First-principles data

compound	symmetry	system	theory	remark	result	experimental value
ilmenite-type ZnSnO₃	#148	(0001) face, 19.1 Å film	WC	doubtful: it includes the strain energy of another functional's geometry	surface energy 0.62 J/m2	-
wurtzite AlP	-	(10-10) face, 13.4 Å film	PBEsol	-	electron affinity 4.05 eV	-
SnPbGe₂	#31	(1 0 0) face, 4.4 Å film	rev-vdW-DF2	-	ionization potential 4.55 eV	-
ScInAlN₃	#44	(0 1 0) face, 8.9 Å film	WC	-	ionization potential 4.43 eV	-
Al5AsSb4	R3m	-	PET-OMat-S (machine-learned potential)	-	bulk modulus 51 GPa	-
MgAl₂H₈	-	2D sheet	PBEsol	-	lattice constant a 5.204 Å; height between the outermost atoms 6.820 Å	-
LuScOs₄	#186	-	PET-OMat-S (machine-learned potential)	-	formation energy -0.39 eV/atom	-
wurtzite MgO	P63mc	(11-20) surface, 13.2 Å film	LDA	-	electron affinity 2.91 eV	MgO (Fm-3m): electron affinity 1 eV
TiW	Pm-3m	neutral W-on-Ti antisite, 32-atom cell	r2SCAN	-	mean outward shift of the defect site's first shell of neighbours -0.041 Å; largest shift of a host atom 0.041 Å	-
AlVSe₂Te₂	#6	-	LDA	-	density of states within about 0.2 eV of the Fermi level 0.594 states/eV per atom; spin polarisation near the Fermi level 20.49 %; largest spin moment on one atom 0.829 μB	-
BiCu	#194	neutral Bi vacancy, 32-atom cell	r2SCAN	-	mean outward shift of the defect site's first shell of neighbours 0.053 Å; largest shift of a host atom 0.112 Å	-
MgZn₅O₆	#8	substitutional N on the O site (site 5 of 6), 8.33% N	PBE	-	lattice constant a 17.08 Å; lattice constant b 3.285 Å; lattice constant c 5.283 Å; mean distance from the doped site to its 4 nearest neighbours 1.964 Å; change in volume per atom -0.094 %	-
Ti₃Al₈	#12	-	PBE	-	density of states within about 0.4 eV of the Fermi level 0.541 states/eV per atom	-
Au₃TaS₂Te₂	#35	substitutional Mo on the Ta site, under -0.8% of biaxial strain in the (010) plane (on the ordered crystal's own axes), 1 in 4	PBEsol	-	calculated widest gap near the Fermi level 0.713 eV; calculated gap between filled and empty levels 0.000 eV	-
Mg₂ZnO₃	#2	neutral O vacancy (site 2 of 4), 24-atom cell	WC	-	calculated widest gap near the Fermi level 1.740 eV; calculated gap between filled and empty levels 1.740 eV	-
TaNbAsP	#44	(1 0 0) face, 6.7 Å film	PBE	-	surface energy 2.34 J/m2	-
2H-TaS₂	-	2D sheet, 2 layers	PBEsol	-	density of states within about 0.2 eV of the Fermi level 0.736 states/eV per atom	-
SrB₆	#221	(1 1 0) face, 11.9 Å film	HSE03	-	calculated band gap 0.00 eV	bulk SrB6 (cubic hexaboride, Pm-3m): band gap 1.15 eV (single crystal, ARPES)
karrooite (MgTi₂O₅)	#63	(0 0 1) face, 15.0 Å film	LDA+U	-	electron affinity 3.62 eV	-
CsAg₃S₂	#12	(1 0 0) face, 7.3 Å film	r2SCAN	-	calculated smallest direct gap 1.282 eV	-
Cd₃SeTe₂	#44	(0 1 0) face, 6.9 Å film	PBE	-	ionization potential 5.43 eV	-
Mg3ZnTe4	P-43m	-	PBE	-	mean electronic relative permittivity 6.225	-
PdTaNbS₆	-	2D sheet	LDA	doubtful: it includes the strain energy of another functional's geometry	energy of mixing from PdNb2S6 and PdTa2S6 as such sheets 0.527 meV/atom	-
Ge₅Si₃	#156	neutral Ge vacancy (site 2 of 5), 32-atom cell, Si-rich	MACE-MPA-0 (machine-learned potential)	-	formation energy 2.52 eV	-
Na₂PbO₂	#19	-	PBEsol	-	lattice constant a 5.030 Å; lattice constant b 6.753 Å; lattice constant c 9.823 Å	-
Al₂SeS	#187	substitutional N on the S site, 1 in 8	PBE+D3(BJ)	-	lattice constant a 3.619 Å; lattice constant c 15.56 Å; mean distance from the doped site to its 3 nearest neighbours 1.879 Å; change in volume per atom -3.707 %	-
HfTa₂Nb₂C₅	#44	(0 1 0) face, 9.0 Å film	PBEsol	doubtful: the k-mesh, or the interpolation on it, may be too coarse	density of states within about 0.2 eV of the Fermi level 0.281 states/eV per atom	-
TiO2	P6222	(10-11) surface, 7.8 Å film	HSEsol	-	electron affinity 4.02 eV	TiO2 (phase not stated): electron affinity 4.2 eV (approximate, solar cell photoanode)
SrAgSF	P4/nmm	(100) surface, 8.1 Å film	HSE06@PBE	-	ionization potential 4.63 eV	-
HfSiC₂	#156	-	LDA	without LO-TO splitting	highest zone-center phonon 792 cm-1	-
InGaPAs	#24	-	PBE	-	lattice constant a 5.859 Å; lattice constant b 5.862 Å; lattice constant c 11.61 Å	-
Si2N2O	-	(110) film, about 9 Å thick, with As for the outermost N	HSE06@PBE	-	calculated band gap 1.50 eV	-